Calculated properties

crystal; space group; case; theory; remark; result; experiment
hexagonal GaP; -; -; PBE; -; "lattice parameter a 3.882 Å; lattice parameter c 6.395 Å; density 4.008 g cm⁻³; average nearest-neighbor distance 2.381 Å; closest atom–atom distance 2.381 Å"; "GaP (P63mc): a = 3.842, c = 6.335 Å (nanostructure, synchrotron X-ray diffraction); GaP (cubic -43m, F-43m): density 4130 kg/m³"
NiRuSi2; P21; Zn-for-Si substitution (Zn_Si) (next to 3 Ni, 4 Ru and 6 Si), 1 out of 16; PBEsol; -; "lattice parameter a 4.570 Å; b-axis lattice constant 4.607 Å; lattice parameter c 4.575 Å; average distance from the dopant site to its 13 nearest neighbors 2.647 Å; relative change in volume per atom 0.660 %"; -
WTi; Cmmm; Hf-for-Ti substitution (Hf_Ti), dopant: Hf, 12.5%; LDA; -; "lattice parameter a 3.128 Å; b-axis lattice constant 4.514 Å; lattice parameter c 4.397 Å; average distance from the dopant site to its 8 nearest neighbors 2.759 Å; relative change in volume per atom 1.633 %"; -
Rh2O3; R-3c; N-for-O substitution (N_O), dopant: N, 4.17%; r2SCAN; -; "lattice parameter a 5.155 Å; lattice parameter c 13.83 Å; average distance from the dopant site to its 4 nearest neighbors 1.993 Å; relative change in volume per atom -0.190 %"; -
Sr2ZrMnO6; P4/mmm; -; PBE; not the ground state; "lattice parameter a 5.607 Å; lattice parameter c 4.074 Å; density 5.412 g cm⁻³; average nearest-neighbor distance 2.117 Å; average distance from Sr to its 12 nearest neighbors 2.830 Å"; -
SnSiGe2; R3m; -; PBE; -; "lattice parameter a 4.175 Å; lattice parameter c 20.53 Å; density 4.693 g cm⁻³; average nearest-neighbor distance 2.493 Å; minimum pair distance r_min (H atoms omitted) 2.421 Å"; -
Ag3CsS2; C2/m; -; PBEsol; -; "lattice parameter a 15.82 Å; b-axis lattice constant 4.247 Å; lattice parameter c 8.972 Å; conventional unit cell angle β 112.9 degrees"; a = 16.175, b = 4.325, c = 8.98 Å (Guinier powder X-ray diffraction, on the paper's own axes)
Ni3Fe3Se8; P-1; Co-for-Ni substitution (Co_Ni) (7-fold site), 1 out of 6; LDA; -; "lattice parameter a 3.512 Å; b-axis lattice constant 6.021 Å; lattice parameter c 10.62 Å; average distance from the dopant site to its 7 nearest neighbors 2.401 Å; relative change in volume per atom -0.353 %"; -